Computed values

AuSmGe in Cmc21, no. 36 was studied in DFT-PBEsol, where its average volume per atom equals 22 Å^3/atom.
FeScBC in P4/nmm, no. 129 was studied in DFT-PBEsol, where its density ρ equals 4.862 g cm⁻³, its mean nearest-neighbour distance equals 1.824 Å, its a equals 3.308 Å, its lattice constant c equals 7.716 Å and its average of the 5 shortest interatomic distances from the Sc site equals 2.316 Å.
HoSb2O4Cl in P4/mmm, no. 123 was studied in SevenNet-0 (machine-learned potential), where its compression modulus equals 72 GPa.
Within DFT (r2SCAN), BaTeWO6 in P3 (remark: doubtful: two programs disagree under PBEsol) is found to have a mean nearest-neighbour distance of 1.940 Å.
Bi2MgO4 in C2/m, no. 12 was studied in r2SCAN+rVV10 (remark: doubtful), where its electron effective mass equals 0.69 m_e.
Sc2Te2Se in Immm, no. 71 was studied in MACE-MPA-0 (machine-learned potential), where its lowest zone-center optical phonon frequency (negative if imaginary) equals 59.09 cm⁻¹.
Within TASK, LiYbTe2 in R-3m (remark: 4f levels left out) is found to have a calculated bandgap energy of 2.1 eV.
NiTaSrAs2 in I-4m2, no. 119 was studied in DFT (LDA), where its average volume per atom equals 19 Å^3/atom.
V2MnTe4 in Cm, no. 8 was studied in DFT (r2SCAN), where its average DOS within approximately ±0.2 eV of the Fermi level equals 0.592 states/eV per atom, its spin polarization near the Fermi level equals 8.11 % and its largest atomic spin magnetic moment equals 3.787 μB.
Within PET-MAD-S 1.6 (machine-learned potential), Ru3WNbTa in P4mm, no. 99 is found to have a ΔEf of -0.1 eV/atom.
Al2InAs3 in Imm2, no. 44 (+2% uniaxial strain along [001], other dimensions held) was studied in DFT (r2SCAN), where its electron effective mass equals 0.09 m_e.
Pd5Ir3 in C2/c, no. 15 was studied in PET-MAD-S 1.6 (machine-learned potential), where its elastic Debye temperature θD equals 296.2 K.
Within DFT (r2SCAN), Cu5NiIr in Cm, no. 8 is found to have a ΔEf of 0.1 eV/atom.
Within DFT (r2SCAN), Ca2RuTaO6 in C2/m is found to have a magnetic moment per atom of 0.1 μB/atom.
ZnLaMg2P3 in P63/mmc, no. 194 was studied in hybrid DFT (HSE06), where its calculated bandgap energy equals 1.1 eV.
NiCu5Co4 in P2/m, no. 10 was studied in EAM (force field), where its arithmetic mean of the Voigt and Reuss shear moduli equals 64.29 GPa, its aggregate Young's modulus Y (VRH) equals 168.2 GPa, its isotropic Poisson ratio (VRH) equals 0.308, its vL (polycrystal) equals 5.104 km/s, its transverse sound velocity vt of the polycrystalline aggregate equals 2.686 km/s and its elastic Debye temperature θD equals 397.2 K.
InAu4 in Imma, no. 74 was studied in HSE03, where its average volume per atom equals 19 Å^3/atom.
Within MACE-MPA-0 (machine-learned potential), AlFeRuCr in F-43m, no. 216 is found to have an arithmetic mean of the Voigt and Reuss shear moduli of 83.04 GPa, an aggregate Young's modulus Y (VRH) of 216.5 GPa, an elastic stiffness constant C11 of 257.4 GPa, an elastic stiffness constant C12 of 147.1 GPa, an elastic stiffness constant C44 of 109.3 GPa and an isotropic Poisson ratio (VRH) of 0.304.
When unstrained MgMoN2 (P63/mmc) is measured, the volume is 9.68 Å³/atom (298 K, diffraction). Within hybrid DFT (HSE06), MgMoN2 in P63/mmc (+0.5% uniaxial strain along [11-20]) is found to have an average volume per atom of 10 Å^3/atom.
SrRuO3 in P63mc was studied in vdW-DF3-opt2, where its average DOS within approximately ±0.2 eV of the Fermi level equals 0.670 states/eV per atom.
Within hybrid DFT (HSE06), Al3Y2Si2 in C2/m, no. 12 (-2.4% biaxial strain in the (100) plane) is found to have a calculated bandgap energy of 0.0 eV.
cubic calcium metasilicate perovskite (-3% uniaxial strain along [001]) was studied in LDA (VWN), where its mh* (harmonic average over directions) equals 0.832 m_e.
Within SevenNet-l3i5 (machine-learned potential), Co2MoW in P4/mmm, no. 123 is found to have a compression modulus of 286 GPa.
Within hybrid DFT (HSE06), Pt3Ti3Ge2Si in Imm2, no. 44 (+1.6% biaxial strain in the (001) plane, other dimensions held) is found to have a calculated direct band gap of 1.726 eV.
Within DFT-PBEsol, MgCaRb2Sb2 in Ima2, no. 46 is found to have an average volume per atom of 36 Å^3/atom.
Pb2Co2Ir2ZrHf in P-4m2, no. 115 was studied in DFT (r2SCAN) (remark: doubtful: it relaxed to a cell whose proportions differ from the given one's by over 8%), where its elastic stiffness constant C13 equals 150.1 GPa, its elastic stiffness constant C33 equals 205.8 GPa, its elastic stiffness constant C44 equals 78.40 GPa, its largest atomic spin magnetic moment equals 1.744 μB, its isotropic Poisson ratio (VRH) equals 0.361 and its vL (polycrystal) equals 4.080 km/s.
Within HSE06+D3, Bi5SbS4Te5 in P3m1 (+2% biaxial strain in the (0001) plane, other dimensions held) is found to have a calculated direct band gap of 0.666 eV, a strain energy of 6.984 meV atom⁻¹ and a direction-averaged in-plane stress σip (positive for tension) of 1.820 GPa.
Within DFT (r2SCAN), Rb2SCl4 in I4/mmm, no. 139 is found to have a ΔEf of -1.3 eV/atom.
C6H6N2O2 in Pna21, no. 33 was studied in HSE06+D3, where its calculated direct band gap equals 3.804 eV.
V3MoC4 in Imma was studied in DFT-PBEsol, where its average volume per atom equals 9 Å^3/atom.
As measured, unstrained Mo2Y2O7 (Fd-3m) has a volume of 12.17 Å³/atom (diffraction). Mo2Y2O7 pyrochlore (+1% biaxial strain in the (001) plane) was studied in DFT-PBEsol, where its average volume per atom equals 12 Å^3/atom.
Cd4MgS3Te2 in R3m, no. 160 (-3% uniaxial strain along [0001]) was studied in DFT-PBEsol, where its average volume per atom equals 28 Å^3/atom.